DFT results

| Crystal | Space group | Case | Method | Volume [Å³ per atom] | lab value |
|---|---|---|---|---|---|
| CsNaSnO3 | #63 | - | r2SCAN | 17.2 | - |
| Mn3NbO6 | P1 | - | r2SCAN | 11.2 | - |
| MoMnB2 | #109 | no spin | r2SCAN | 9.2 | - |
| Er3O4I | #63 | - | PBE | 17.5 | - |
| Ti2Nb7Cu | #166 | - | r2SCAN | 17.1 | - |
| V4C3 | Pm-3m | - | r2SCAN | 9.9 | - |
| Li2AgF4 | #15 | - | r2SCAN | 10.9 | - |
| Rb2CuF4 | #14 | - | r²SCAN+rVV10 | 17.7 | - |
| Ca3Pu2As3 | #193 | - | PBE | 25.9 | - |
| FeSnS3 | #9 | - | r2SCAN | 19.9 | - |
| PBr4 | #166 | - | r²SCAN+D4 | 37.7 | - |
| BeCr12GeO21 | #146 | - | r²SCAN+U | 9.6 | - |
| LaMoN3 | Pbcm | - | r2SCAN | 14.9 | - |
| YUSe5 | #59 | - | r2SCAN | 23.1 | - |
| TlRhF4 | #15 | - | r2SCAN | 14.8 | - |
| Be3O(BO3)Br | C2 | - | r²SCAN+rVV10 | 13.9 | - |
| Y2Al3Si2 | #12 | - | r2SCAN | 19.0 | volume = 19.11 Å³/atom (293 K, diffraction) |
| RbGd2F7 | #39 | - | PBE | 15.1 | - |
| AgHgSI | #51 | - | PBE | 30.8 | volume = 29.06 Å³/atom (diffraction) |
| TlReO4 | I41/amd | - | r2SCAN | 20.9 | TlReO4 (P21/c): volume = 18.22 Å³/atom (diffraction) |
| AcTeBr | #62 | - | r²SCAN+D4 | 32.8 | - |
| NaLuSi2O6 | #15 | - | PBE | 12.6 | - |
| ordered NiAs0.75P1.25 | #146 | - | r2SCAN | 14.3 | - |
| TlCu2VS4 | #3 | - | r2SCAN | 24.0 | - |